First-principles data

Compound; Space group; Case; Method; Result; experimental value
NbWB; P21/m, monoclinic; -; PBEsol; density of electronic states g(E) within roughly 0.4 eV on either side of the Fermi level 0.312 states/eV per atom; -
Mo3WPt8; Immm, orthorhombic; -; EAM (force field); "polycrystalline shear wave velocity 1.645 km s⁻¹; elastic-constant Debye temperature T_D 218.8 K"; -
wurtzite ZnS; P63mc, hexagonal; tungsten on the zinc site, 1-in-18 replacement; TPSSh; "calculated largest gap near E_F 2.229 eV; calculated energy gap between occupied and unoccupied states 0.746 eV"; undoped ZnS (P63mc): band gap = 3.87 eV
Ru2PtCuAl2; P4/mmm; Zn substituting for Pt, 1 in 4; r2SCAN; "a-axis length 3.047 angstrom; length of lattice vector c 8.694 angstrom; ⟨d_NN⟩ (dopant site, 14-fold coordination) 2.829 angstrom; ΔV_atom/V_atom 0.606 %"; -
La2TaN3O; Immm; (100) surface, 5.9 Å film; LDA; calculated lowest direct band-gap energy E_dir 0.635 eV; -
AsSe2; C2/m, monoclinic; phosphorus on the selenium site (site 3 of 4), 1-in-24 replacement; rVV10; substitution energy 0.6 eV; -
Sc3RhGa3Si2; P31m, trigonal; lanthanum on the scandium site, 1-in-9 replacement; r2SCAN+D3(BJ)-ATM; density of electronic states g(E) within roughly 0.4 eV on either side of the Fermi level 0.309 states/eV per atom; -
(101) RhCu4Al5 surface; P4/m, tetragonal; film thickness 10.9 Å; r2SCAN; specific surface energy 1.6 J/m2; -
(100) Y2ScGe2 surface; P4/mbm, tetragonal; film thickness 3.6 Å; PBEsol; density of electronic states g(E) within roughly 0.2 eV on either side of the Fermi level 1.617 states/eV per atom; -
K2TiSnO6; P4mm, tetragonal; lead on the tin site, 1-in-4 replacement; PET-OMat-S (machine-learned potential); substitution energy 2.4 eV; -
Cs3RbNa2As2; P3m1; -; r2SCAN; ΔH_f -0.5 eV/atom; -
TiCu5Ag3; Imm2, orthorhombic; -; r2SCAN; "density 9.033 g/cc; nearest-neighbor distance averaged over all atoms 2.575 angstrom; a-axis length 3.379 angstrom; unit cell dimension b 8.501 angstrom; length of lattice vector c 8.823 angstrom; average distance from Cu to its 12 nearest neighbors 2.718 angstrom"; -